trigonal In4Se3S (space group P3m1) by GW (G₀W₀@PBE) → computed smallest direct gap 1.080 eV
orthorhombic CdZn2Te3 (space group C2221), biaxially strained by +0.75% in the (100) plane by DFT (r2SCAN) → computed smallest direct gap 1.466 eV
BaSrTi2O6 (space group R3m), -0.8% biaxial strain in the (0001) plane by optB88-vdW → computed smallest direct gap 2.318 eV; vs expt.: BaSrTi2O6 (alloy, Pm-3m): smallest direct gap 3.96 eV (film, optical transmittance)
orthorhombic Mg2Zn2S3Se (space group Amm2) by HSE06@PBE → computed smallest direct gap 3.104 eV
monoclinic Cd4HgZnTe6 (space group Cm), at 4 GPa by HSE06@PBE → computed smallest direct gap 1.321 eV
trigonal Cu2InAlO4 (space group P-3m1), (0001) biaxial strain, ε∥ = +1.6%, ε⊥ = 0 by HSE03 → computed smallest direct gap 2.991 eV
monoclinic SrC2N2S2 (space group C2/c), biaxially strained by -2% in the (001) plane by DFT (r2SCAN) → computed smallest direct gap 4.261 eV
tetragonal BaTiO3 (space group P4mm) by DFT (LDA) → computed smallest direct gap 2.090 eV; vs expt.: smallest direct gap 3.13 eV (tetragonal, single crystal, 298 K, from k^2 extrapolation, optical absorption edge)
cubic Hg2Nb2O7 (space group Fd-3m), (001) biaxial strain, ε∥ = +1%, ε⊥ = 0 by HSE06+D3(BJ)-ATM → computed smallest direct gap 2.544 eV
Ga4AlPAs4 (space group Cm), +0.75% biaxial strain in the (001) plane by DFT-PBE → computed smallest direct gap 1.077 eV
Al2YSc3O9 (space group P3m1) by DFT (r2SCAN) → computed smallest direct gap 3.494 eV
zinc-blende SnC, at 12 GPa by hybrid DFT (HSE06) → computed smallest direct gap 1.977 eV
InTe (space group P63/mmc) by LDA (VWN) (remark: doubtful: the gap is so narrow that the bands may be crossed or inverted) → computed smallest direct gap 0.137 eV; vs expt.: InTe (P63/mmc): band gap 2.1 eV (film, 1 layer, scanning tunnelling spectroscopy)
SrPbTi2O6 (space group Pmm2), -0.75% biaxial strain in the (010) plane by DFT-PBE → computed smallest direct gap 2.088 eV
rhombohedral TiZrO4 (space group R-3m) by DFT (r2SCAN) → computed smallest direct gap 2.215 eV; vs expt.: TiZrO4 (alloy, Pbcn): band gap 3.65 eV (diffuse reflectance at room temperature)
BPO4 (space group P1) by MS2 → computed smallest direct gap 6.087 eV
orthorhombic TaSbO5 (space group Pmma), at 8 GPa by HSE06@PBE → computed smallest direct gap 2.698 eV
orthorhombic Ca2BiTaO6 (space group Pmm2) by HSE06@PBE → computed smallest direct gap 3.176 eV
orthorhombic CuInO2 (space group Pna21), at 8 GPa by PBE+D4 → computed smallest direct gap 0.655 eV
orthorhombic Ge2SiN4 (space group Imma) by HSE06@PBE → computed smallest direct gap 3.484 eV
BiInGa2O6 (space group R3) by DFT-PBEsol → computed smallest direct gap 2.553 eV
tetragonal Cs2PbSnCl6 (space group P4/m), uniaxial strain ∥ [110]: -3% by DFT (r2SCAN) → computed smallest direct gap 1.621 eV
rhombohedral Sr2OS (space group R-3m) by WC → computed smallest direct gap 2.702 eV
tetragonal Cd3F2Br4 (space group I4/mmm) by HSE06@PBE → computed smallest direct gap 2.783 eV